Compound  Symmetry  Method  Enthalpy of formation [eV per atom]  expt.
Rb₄FeCrO₈  Cm, monoclinic  r2SCAN+U  -1.7  -
Ti₄BCS₂  P-3m1, trigonal  r²SCAN  -1.3  -
Li₃Lu₄Mg₃Ni₄Bi₇  R3, rhombohedral  r²SCAN  -0.4  -
NiVTeBr₂  P-3m1, trigonal  r²SCAN  -0.8  -
Ca₂PbGe₂SiO₉  P-1, triclinic  r²SCAN  -2.5  -
Bi₂SnS₄  Pnma, orthorhombic  HSE06  -0.4  -
PbSe  R-3m  rev-vdW-DF2  -0.3  PbSe (Fm-3m): formation enthalpy = -102.9 kJ/mol, or -0.5332 eV/atom (298 K)
GaAl₂Sb₃  Cc, monoclinic  r2SCAN+rVV10  -0.2  -
Po₂Te₃  P3₁21, trigonal  r2SCAN+rVV10  0.0  -
Cr₂N  P2₁/c, monoclinic  r²SCAN  -0.4  Cr2N (P-31m): formation enthalpy = -30.8 kcal/mol (298.15 K, combustion calorimetry)
SrAlSn  Imm2, orthorhombic  r²SCAN  -0.5  -
La5Sb3  P63/mcm  r²SCAN  -1.2  formation enthalpy = -853.7 kJ/mol (300 K, direct-reaction isoperibol calorimetry)
hexagonal InGaO₃  P6₃/mmc, hexagonal  r²SCAN  -2.0  -
Sc₂S  P-3m1, trigonal  r²SCAN  -1.4  -
Y₂PaRu₂  Immm, orthorhombic  r²SCAN  -0.6  -
CsTiNbO5  Pnma  HSE06+D3  -2.8  -
Bi(IO₃)(SO₄)  P2₁/c, monoclinic  r2SCAN+rVV10  -1.1  -
Nb₃TcSi₈  C222, orthorhombic  r²SCAN  -0.5  -
Pd3As2Se8  P-3m1  r2SCAN+rVV10  -0.2  -
orthorhombic Lu₂W₃O₁₂  -  r2SCANh  -2.8  -
NbTeS₄  P2₁/c, monoclinic  vdW-DF3-opt2  -0.6  -
SiOF6  Cm  r2SCAN+rVV10  -2.1  -
NaTaO₃  R-3c, rhombohedral  r2SCANh  -2.9  NaTaO3 (orthorhombic perovskite, Pnma): formation enthalpy = -1378 kJ/mol (powder, 298 K, oxide melt solution calorimetry with thermochemical cycle)
AcVO₄  P2₁/c, monoclinic  r2SCAN+U  -3.2  -
CdZnS2  I-42d  r2SCAN+rVV10  -0.9  -
Ca₂Sn₂Te₃Se  P4mm, tetragonal  r2SCAN+rVV10  -1.2  -
LiSiON  Pca21  r²SCAN  -2.0  -
K4Cu3O2(BO3)  Pmmn  r2SCAN+U  -1.5  -
Y₅Ni₂Rh₃  R-3m, rhombohedral  r²SCAN  -0.6  -
LiSm3SnSe3S4  P63  r²SCAN  -1.8  -
NbP2  C2/m  r²SCAN  -0.8  -
In₃Se₄  C2/m, monoclinic  r2SCAN+rVV10  -0.7  -